First-principles data

With DD-RSH-CAM, we obtain for β-cristobalite-type germania [I-42d, tetragonal] (-1.2% [001] uniaxial strain) a calculated electronic band gap of 8.7 eV. Measurements on unstrained GeO2 (rutile, P42/mnm) find a band gap of 4.68 eV (10 K, optical absorption). With PET-OMat-S (machine-learned potential), we obtain for Pd3Al [I4/mcm] an arithmetic mean of the Voigt and Reuss shear moduli of 45.02 GPa, a Young's modulus E in the Hill approximation of 123.2 GPa, a C11 of 250.8 GPa, a C12 of 86.56 GPa, a C13 of 128.1 GPa and a C33 of 220.4 GPa.